Simulation summary

r2SCAN meta-GGA gives tetragonal ZrCd in P4/mmm a crystallographic density D$_{x}$ of 7.84 g/cm3, an E$_{hull}$ (compound itself excluded from the hull) of -6 meV per atom, a cohesive energy per atom of 3.53 eV per atom and a DOS at E$_{F}$ of 0.58 per eV per atom.

HSE06 hybrid DFT gives tetragonal CaPr$_{2}$Te$_{4}$ in I$\bar{4}$2d (remark: 4f levels left out) a calculated E$_{g}$ (direct) of 1.73 eV and a bandgap calculated with spin–orbit coupling (SOC) of 1.43 eV.

r2SCAN meta-GGA predicts that scheelite strontium tungsten oxide in I4$_{1}$/a has an incompressibility of 73 GPa. Experiment gives SrWO4 (I41/a) a bulk modulus of 63 GPa (scheelite, powder, ADXRD in diamond-anvil cell).

DFT (PBEsol) gives hexagonal Sc$_{5}$Ru$_{3}$ in P6$_{3}$/mcm a G of 41 GPa and an E of 110 GPa.

r2SCAN meta-GGA gives a dilute Pd solute in FeSi2 in P4/mmm a solution energy of Pd relative to its pure element of 0.32 eV, an enthalpy of dissolution per Pd atom at saturation of 1.30 eV and a change in crystal volume on incorporating a single palladium impurity of 4.3 Å³.

the study of doping limits (r2SCAN, against HSE06's band edges) predicts that Zn3InGaO6 in R3m has an n-type doping limit (E$_{CBM}$ − E$_{F}$) of -0.27 eV and a p-type Fermi-level pinning energy above the valence-band maximum of 1.70 eV.

HSE06 hybrid DFT predicts that hexagonal Nd$_{3}$AgSiS$_{7}$ in P6$_{3}$ has a ΔH$_{f}$ of -1.70 eV per atom.

r2SCAN meta-GGA predicts that orthorhombic Fe$_{5}$Zn$_{3}$ in Cmmm (remark: the magnetic order is undecided) has a total magnetic moment per atom of 1.69 μB per atom.

r2SCAN meta-GGA predicts that the (010) surface plane of orthorhombic Ca$_{2}$HfO$_{4}$ in Pbam (on: cation) has a NH$_{3}$ adsorption energy at a metal or metalloid cation site of -0.99 eV.

r2SCAN meta-GGA gives the (010) surface plane of orthorhombic bismuth orthotantalate an IP of 5.60 eV.

r2SCAN meta-GGA predicts that trigonal MnFe$_{4}$Ga in P3m1 has a cell volume per atom of 12.0 Å3/atom.

HSE06 hybrid DFT predicts that triclinic LaBN$_{2}$ in P$\bar{1}$ has a calculated band-gap energy of 3.26 eV.